Compound  Symmetry  Case  observed  Method  Remark  Ionization potential [eV]
InGa2Al2Sb5  R3m  (11-20) surface, 6.7 Å film  -  PBE  -  4.72
S3Sn2Te  Imm2, #44  (110)-oriented surface, 16.3 Å thick film  -  PBE  -  5.45
HfO8Ti2Zr  Imm2, #44  (100)-oriented surface, 10.1 Å thick film  -  PBE  -  7.10
α-NaVO3  C2/c  (001) surface, 5.5 Å film  -  PBEsol  -  7.37
MoO4W  Cm, #8  atomically thin sheet, 2-layer slab  -  PBE+D3(BJ)  -  6.38
Ge2SeSnTe2  P3m1, #156  (11-20)-oriented surface, 6.3 Å thick film  -  PW91  -  4.92
cesium oxide (Cs2O)  R-3m, #166  (11-20)-oriented surface, 6.4 Å thick film  -  HSE06@PBE  -  3.30
SSeW  P3m1, #156  atomically thin sheet, 3-layer slab  -  HSE06@PBE  doubtful  4.65
zircon-type scandium arsenate  -  (110)-oriented surface, 9.7 Å thick film  -  LDA  -  8.01
In4SSeTe2  Cm, #8  atomically thin sheet, 1 monolayer  -  PBEsol+D3  doubtful  5.27
Mg2CdZnO4  P4mm  (110) surface, 6.6 Å film  -  PBE  -  4.68
C5Pb2Si3  C2, #5  (100)-oriented surface, 3.7 Å thick film  -  PBE  -  4.02
CuPt-ordered AsGa2P  R3m, #160  (11-20)-oriented surface, 4.0 Å thick film  -  PBE+D3(BJ)+SOC  -  5.43
As2GaIn4Sb3  R3m, #160  (11-20)-oriented surface, 6.7 Å thick film  -  r2SCAN  -  4.89
Pt2S6Sn  P-31m, #162  atomically thin sheet, 1 monolayer  -  rVV10  -  6.53
gold(I) sulfate (Au2SO4)  Fddd, #70  atomically thin sheet, 2-layer slab  -  PBE+D3(BJ)  -  5.74
δ-gallium selenide  P6_3mc, #186  atomically thin sheet, 2-layer slab  GaSe (P-6m2): ionisation energy = 5.4 eV (ultraviolet photoemission in ultrahigh vacuum)  HSE06@PBE  -  5.86
alumina (Al2O3)  R3m, #160  (11-20)-oriented surface, 7.6 Å thick film  -  PBE  -  6.68
β-lead(II) oxide  -  atomically thin sheet, 1 monolayer  -  rVV10  -  4.88
H2Mg4O5  P-3m1, #164  atomically thin sheet, 2-layer slab  -  PBE+D3(BJ)  -  3.63
wurtzite cadmium oxide  -  (11-20)-oriented surface, 5.5 Å thick film  -  PBEsol  -  5.82
HSeY  P-6m2, #187  (11-20)-oriented surface, 7.6 Å thick film  -  HSE06@PBE  -  5.43
Bi5SbSe9  -  atomically thin sheet  -  HSE06  doubtful  6.18
rock-salt CaS  Fm-3m  (001) surface, 14.1 Å film  -  PW91  -  4.91